evGW0 predicts that BaSr3Ti4O12 (P4/mmm) has a calculated band gap of 3.93 eV. In experiments on Ba0.25Sr0.75TiO3 (alloy, Pm-3m), the band gap is 3.4 eV (film, UV-vis spectrophotometry).
HSE06 predicts that Al₇BiGd₈O₂₄ (P1̄, No. 2) has a calculated band gap of 4.61 eV.